Simulation summary

At the GGA-PBEsol level, rhombohedral PbHgO2 (space group R-3m) shows a volume of 20 Å³/atom.
At the GGA-PBEsol level, WCo2Al (space group P4/mmm) shows a formation energy of -0.3 eV atom⁻¹.
According to GGA-PBEsol, cubic diamond (carbon) (uniaxial [001] strain of +1.6%) has a volume of 6 Å³/atom. When unstrained C (Fd-3m) is measured, the volume is 5.67 Å³/atom (323 K, diffraction).
According to GGA-PBEsol, zinc blende boron phosphide (space group F-43m) (biaxial ε∥ = +1.5%, (001) plane) has a bulk modulus K of 155 GPa. In the lab, unstrained BP (zinc blende, F-43m) shows a bulk modulus of 173 GPa (elastic measurements).
At the GGA-PBEsol level, BV2 (space group P-3m1) (on the lattice of CV2) shows a ρ(300 K) of 21 micro-ohm cm.
According to GGA-PBEsol, tetragonal TiWAl2 (space group P4/mmm) has a density of states N(E) averaged over approximately EF ± 0.2 eV of 0.669 states/eV per atom, a mean Fermi velocity ⟨vF⟩ of 3.453 10⁵ m/s, a C11 of 328.2 GPa, a C12 of 50.96 GPa, a C13 of 110.2 GPa and a C33 of 232.1 GPa.
According to GGA-PBEsol, NiRhAl2 (space group P4/mmm) (on the lattice of TiRhAl2) has a magnetization M of 0.0 μB per atom.
According to LDA, cubic VFeBi (space group F-43m) has a harmonic mean of the directional hole effective masses of 1.093 m0.